Simulation summary

WV2C3 (space group Cm, monoclinic) | BEEF-vdW (remark: doubtful: it includes the strain energy of another functional's geometry) | formation enthalpy -0.12 eV atom⁻¹
Ir2CuAl (space group P4/mmm, tetragonal) | AM05 | formation enthalpy -0.35 eV atom⁻¹
FePt (space group Pmma, orthorhombic) | HSE06 | formation enthalpy -0.47 eV atom⁻¹; vs measured: FePt (P4/mmm): formation enthalpy -46 kJ/mol, or -0.2384 eV/atom (high-temperature direct synthesis calorimetry)
NaLiS (space group F-43m, cubic) | PBEsol | formation enthalpy -1.14 eV atom⁻¹
TiVAl2 (space group I4/mmm, tetragonal) | OFR2 (remark: doubtful: it includes the strain energy of another functional's geometry) | formation enthalpy -0.35 eV atom⁻¹
Cs2PdH2 (space group I4/mmm, tetragonal) | r2SCAN | formation enthalpy -0.31 eV atom⁻¹
Al3As2Sb (space group P3m1, trigonal) | LDA (remark: doubtful: it includes the strain energy of another functional's geometry) | formation enthalpy -0.32 eV atom⁻¹
Sn2Sb2Te5 (space group P-3m1) | PBEsol (remark: doubtful: it includes the strain energy of another functional's geometry) | formation enthalpy -0.20 eV atom⁻¹
Ti3NbRu4 (space group Pmmm, orthorhombic) | r²SCAN+SOC | formation enthalpy -0.70 eV atom⁻¹
Ca4HgO5 (space group I4/m, tetragonal) | mBEEF | formation enthalpy -2.62 eV atom⁻¹
ZnZrO3 (space group Pnma, orthorhombic) | r2SCAN | formation enthalpy -2.76 eV atom⁻¹
ordered Sr0.5Ca0.5LiSn (space group P-3m1, trigonal) | BEEF-vdW | formation enthalpy -0.51 eV atom⁻¹